Calculations on La2RuAlO6 in R-3 (-0.5% strain applied along the [0001] axis) with PBEsol yield an average transverse strain of 0.165 %.

With LDA, we obtain for CdZnTe2 in R3m (ε_biax = +2% in the (0001) plane, all other strains zero) an effective mass of electrons of 0.06 m_e.

Calculations on LiBiO3 in R-3c with PBE0@PBE yield a calculated E_gap of 2.2 eV. Measurements on LiBiO3 (Pccn) find an optical gap of 1.8 eV (diffuse reflectance).

Calculations on CaLaNi2S6 in Fm-3m with PBEsol yield an average DOS within approximately ±0.2 eV of the Fermi level of 0.636 states/eV per atom.

With PET-OMAD-S+D3(BJ) (machine-learned potential), we obtain for In4TeSeS2 in P3m1 (remark: without LO-TO splitting) a highest phonon wavenumber at q = 0 (without LO–TO splitting) of 263 cm-1.

With MEAM (force field), we obtain for CoFe in P-6m2 ((0001) biaxial strain, ε = -1.5%) an atomic volume of 11 Å³/atom. In the lab, unstrained CoFe (Pm-3m) shows a volume of 11.66 Å³/atom (diffraction).

Calculations on NbGa3 in I4/mmm with PBEsol yield a ΔEf of -0.4 eV atom⁻¹.

With MEAM (force field), we obtain for CsCl-type NiAl (P = 4 GPa) an atomic volume of 12 Å³/atom. In experiments on NiAl (Pm-3m) at ambient pressure, the volume is 11.96 Å³/atom (diffraction).

Calculations on Sr2SnGeF8 in P4mm (on the lattice of Ba2SnGeF8) with r2SCAN+SOC yield a hole effective mass (harmonic mean over directions) of 3.434 m_e.

Calculations on ZrAgGe in I4/mmm (+1% strain applied along the [110] axis) with PET-MAD-S 1.6 (machine-learned potential) yield an atomic volume of 19 Å³/atom.

Calculations on Ni3SO6 in R3 with PBE (remark: not the ground state) yield a unit-cell parameter a of 4.951 Å, a lattice parameter c of 13.45 Å, a ρ_calc of 5.307 g/cm³, a mean nearest-neighbour distance of 1.806 Å, a shortest center-to-vertex distance in the S coordination polyhedron of 1.638 Å and a longest S–X distance (X = first-shell neighbor) of 1.846 Å.

Calculations on GaAlNAs in P3m1 (same cell size and shape as GaAlNP) with LDA (remark: doubtful: differences from other cells or methods may come from unequal k-meshes, smearings or other settings; without LO-TO splitting) yield a highest phonon wavenumber at q = 0 (without LO–TO splitting) of 586 cm-1.

With r2SCAN, we obtain for Pt2GeSi in P4/mmm (P = 2 GPa) an average DOS within approximately ±0.2 eV of the Fermi level of 0.439 states/eV per atom and a ⟨vF⟩ of 6.923 10⁵ m/s.

With AM05, we obtain for B3 MgTe a calculated E_gap of 2.4 eV. Measurements on MgTe (F-43m) find a band gap of 3.4 eV (zincblende, direct, low temperature).

Calculations on TiRuIr2Si8 in P2/m (P = 4 GPa) with r2SCAN yield an average DOS within approximately ±0.4 eV of the Fermi level of 0.331 states/eV per atom.

With rev-vdW-DF2, we obtain for Sr2NbTiO6 in P4/mmm ((100) biaxial strain, ε = +3%) an average DOS within approximately ±0.2 eV of the Fermi level of 0.213 states/eV per atom, an E(ε) − E(0) of 25.58 meV atom⁻¹ and an average in-plane stress (σxx + σyy)/2 (tensile > 0) of 9.941 GPa.